DFT results

1. hexagonal CsSrLaF<sub>6</sub> (space group P-6, no. 174): PBE0 theoretical band gap 9.53 eV
2. HgAs2 (space group P-3m1): HSE06 with spin-orbit coupling theoretical band gap 0.51 eV
3. RaNb8O14 (space group Pbam): HSE theoretical band gap 0.86 eV
4. cubic Ba<sub>2</sub>SrUO<sub>6</sub> (space group Fm-3m, no. 225): HSE theoretical band gap 4.23 eV
5. orthorhombic KVO<sub>3</sub> (space group Pbcm, no. 57): r²SCAN theoretical band gap 3.42 eV [experiment: band gap 3.1 eV (powder, 295 K, diffuse reflectance)]
6. cubic Sr<sub>3</sub>CdO<sub>4</sub> (space group Pm-3m, no. 221), start: r²SCAN: GW (G0W0 from r2SCAN) theoretical band gap 2.06 eV
7. Cu2CdSiSe4 (space group I-42m): HSE theoretical band gap 1.52 eV
8. orthorhombic YAlO<sub>3</sub> (space group Pnma, no. 62): an optimally tuned hybrid with spin-orbit coupling theoretical band gap 8.43 eV
9. monoclinic SrYScTe<sub>4</sub> (space group P2/m, no. 10): an optimally tuned hybrid with spin-orbit coupling theoretical band gap 1.20 eV
10. ilmenite-type KSbO<sub>3</sub>: DD-r2SCANH with spin-orbit coupling theoretical band gap 6.48 eV
11. monoclinic Ga<sub>3</sub>AsTeSe<sub>2</sub> (space group Cm, no. 8): HSE theoretical band gap 1.48 eV
12. orthorhombic Li<sub>5</sub>AsSe<sub>4</sub>Br<sub>2</sub> (space group Amm2, no. 38): DD-RSH-CAM with spin-orbit coupling theoretical band gap 2.94 eV
13. rhombohedral Ca<sub>3</sub>SiN<sub>3</sub> (space group R-3, no. 148): r²SCAN theoretical band gap 0.71 eV
14. monoclinic CsTe<sub>4</sub> (space group P2<sub>1</sub>/c, no. 14): HSE theoretical band gap 1.07 eV
15. orthorhombic Ti<sub>3</sub>GaO (space group Cmcm, no. 63): r²SCAN theoretical band gap 0.00 eV [experiment: band gap 0 eV (metallic, no gap)]
16. tetragonal AgGa<sub>3</sub>As<sub>2</sub>Se<sub>2</sub> (space group P-4m2, no. 115): G0W0 with spin-orbit coupling theoretical band gap 0.90 eV
17. monoclinic AlNbO<sub>4</sub>: r2SCANh theoretical band gap 4.95 eV
18. orthorhombic Ca<sub>2</sub>BiO<sub>4</sub> (space group Pbam, no. 55): HSE theoretical band gap 0.00 eV
19. monoclinic Cu<sub>2</sub>HgSiSeS<sub>3</sub> (space group Cm, no. 8): HSEsol theoretical band gap 1.49 eV
20. tetragonal Li<sub>2</sub>MnF<sub>6</sub> (space group P4<sub>2</sub>/mnm, no. 136): r2SCAN+U theoretical band gap 3.60 eV
21. rhombohedral LiTaTeO<sub>6</sub> (space group R3, no. 146): G0W0 with spin-orbit coupling theoretical band gap 4.84 eV
22. tetragonal CuZn<sub>2</sub>GaSe<sub>4</sub> (space group I-4, no. 82): HSE theoretical band gap 1.68 eV
23. cubic MgTaRu<sub>2</sub> (space group Fm-3m, no. 225): r²SCAN theoretical band gap 0.00 eV
24. cubic ordered ZnTe<sub>0.75</sub>Se<sub>0.25</sub> (space group P-43m, no. 215): HSE theoretical band gap 2.09 eV